Calculated properties

formula	space group	system	theory	remark	result	lab value
Fe$_{2}$Pt$_{3}$Ni$_{3}$	P4mm, #99	+2% (001) biaxial strain	PBEsol	-	density of states within about 0.2 eV of the Fermi level 0.951 states/eV per atom; spin polarisation near the Fermi level -53.07 %; largest spin moment on one atom 3.058 μB; energy relative to the unstrained cell 8.273 meV/atom; mean in-plane stress, positive in tension 4.994 GPa	-
Ba$_{2}$SiN$_{2}$Cl$_{2}$	C2/m, #12	-	r2SCAN+rVV10	-	shear modulus (Hill average) 12.61 GPa; Young's modulus (Hill average) 33.98 GPa; Poisson's ratio (Hill average) 0.348; longitudinal speed of sound in a polycrystal 3.828 km/s; transverse speed of sound in a polycrystal 1.849 km/s	-
TiSiO4	P-6m2	+1% uniaxial strain along [11-20]	B3LYP	-	calculated smallest direct gap 5.702 eV	-
PdNi$_{3}$Ge$_{4}$	Pm, #6	uniaxially strained by -2.25% along [001]	SevenNet-0 (machine-learned potential)	-	volume 14.3 Å³/atom	-
Al$_{2}$AsSb	P3m1, #156	-1% (0001) biaxial strain	WC	-	energy relative to the unstrained cell 2.226 meV/atom; mean in-plane stress, positive in tension -1.385 GPa	-
FeWS3Se	P3m1	-	rev-vdW-DF2	-	volume 17.6 Å³/atom	-
orthorhombic perovskite barium titanium oxide	-	-	r²SCAN	-	energy of formation -3.41 eV/atom	BaTiO3 (P4mm): formation enthalpy -1660 kJ/mol (298 K, Barin's thermochemical tables)
Sn$_{3}$TiS$_{4}$Se$_{4}$	P3m1, #156	-	PBE	-	calculated smallest direct gap 0.359 eV	-
CoCrV$_{2}$O$_{8}$	C2/m, #12	-	PBE+U	-	largest spin moment on one atom 3.080 μB	-
Ge$_{3}$Sn$_{3}$N$_{8}$	R-3m, #166	-	PBEsol	-	calculated smallest direct gap 0.505 eV	-
Ag3AsO4	P-43n	-	SevenNet-l3i5 (machine-learned potential)	-	energy of formation -0.62 eV/atom	formation enthalpy -634 kJ/mol (powder, 298 K, tabulated standard enthalpy)
wurtzite cadmium telluride	P6$_{3}$mc, #186	-	r²SCAN	without LO-TO splitting	top optical phonon 143 cm-1	CdTe (F-43m): highest zone-centre phonon 141 cm⁻¹ (Raman scattering)
ZnAg$_{3}$	Cmmm, #65	-	PBEsol	-	mean Fermi velocity 10.39 10⁵ m/s	-
InAs (indium(III) arsenide)	-	+6.75% [001]/[110] shear strain	PBE0	doubtful: the step to a band edge, which was taken from another method's bands, may not hold here	calculated smallest direct gap 0.579 eV	unstrained InAs (zinc blende, F-43m): band gap 0.36 eV
MgLa2Ge2	P4/mbm	-3% uniaxial strain along [110]	r²SCAN	-	calculated band gap 0.00 eV	-
KLaWO4	I4mm	-	PBEsol	-	density of states within about 0.2 eV of the Fermi level 0.411 states/eV per atom	-
Fe$_{2}$CoNi	P2/m, #10	uniaxially strained by +1% along [010]	PBEsol	-	net moment 1.86 μB/atom	-
WMo$_{5}$	P4/mmm, #123	-	MACE-MPA-0 (machine-learned potential)	-	volume 15.7 Å³/atom	-
HfGeSi2O8	Pm	-1.5% biaxial strain in the (010) plane	PBE	-	mean electron mass 0.57 m_e	-
YLuTa$_{2}$O$_{8}$	C2, #5	uniaxially strained by +2% along [010]	PBE0@PBE	-	calculated band gap 6.71 eV	-
In$_{6}$Se$_{5}$S	-	nanosheet	PBEsol	doubtful	hole mass (harmonic mean over directions) 4.017 m_e	-
Y$_{2}$Sc$_{3}$N$_{5}$	C2/m, #12	+0.75% (001) biaxial strain	PBE	-	longest distance from Sc to its first shell of neighbours 2.368 Å; strain normal to the (001) plane -0.377 %	-
CdHgZn2S4	P3m1	-	PBE	-	elastic constant C13 38.69 GPa; elastic constant C33 113.8 GPa; elastic constant C44 19.46 GPa; Poisson's ratio (Hill average) 0.330; longitudinal speed of sound in a polycrystal 4.139 km/s; transverse speed of sound in a polycrystal 2.083 km/s	-
wurtzite boron nitride	-	+1.6% (10-10) biaxial strain	r2SCAN+D3(BJ)-ATM	-	lowest optical phonon at the zone centre (negative if imaginary) 482.5 cm⁻¹; mean electronic relative permittivity 4.494	unstrained BN (cubic): electronic permittivity 4.5 (polycrystal, 298 K, hot-pressed compact of crystallites, infrared reflectivity oscillator analysis)